Calculations on trigonal Cu3IrNiPt [P3m1, trigonal] ((1+1) SL) with PBE yield a density of states within about 0.4 eV of the Fermi level of 0.823 states/eV per atom, a spin polarisation near the Fermi level of -15.28 % and a largest spin moment on one atom of 0.610 μB.
With PBE, we obtain for fcc Ir [Fm-3m] a density of states within about 0.4 eV of the Fermi level of 0.992 states/eV per atom, a Drude plasma energy (mean over directions) of 10.37 eV and a resistivity times mean free path, ρλ (mean over directions) of 3.746 10⁻¹⁶ Ω m². When Ir (Fm-3m) is measured, the product of resistivity and mean free path is 3.8 10⁻¹⁶ Ω m² (film, 295 K, by Fuchs' model, Fuchs-Sondheimer fit of resistivity against thickness).
With RPBE, we obtain for Co2Sb2PS [Pm] a density of states within about 0.4 eV of the Fermi level of 0.289 states/eV per atom.
With PBEsol, we obtain for body-centered cubic W a density of states within about 0.4 eV of the Fermi level of 0.469 states/eV per atom.
Calculations on HfTiCN [Pm] (2 + 2 superlattice) with PBE yield a density of states within about 0.4 eV of the Fermi level of 0.325 states/eV per atom.
With PBEsol, we obtain for orthorhombic La6LuSc [Pmm2, orthorhombic] ((2+2) SL) a density of states within about 0.4 eV of the Fermi level of 1.608 states/eV per atom.
Calculations on tetragonal rutile O2V with PBEsol yield a density of states within about 0.4 eV of the Fermi level of 0.537 states/eV per atom, a spin polarisation near the Fermi level of 74.27 % and a largest spin moment on one atom of 1.002 μB.
With r2SCAN, we obtain for monoclinic ordered Zr0.5Ti0.5N [C2/m, monoclinic] a density of states within about 0.4 eV of the Fermi level of 0.395 states/eV per atom.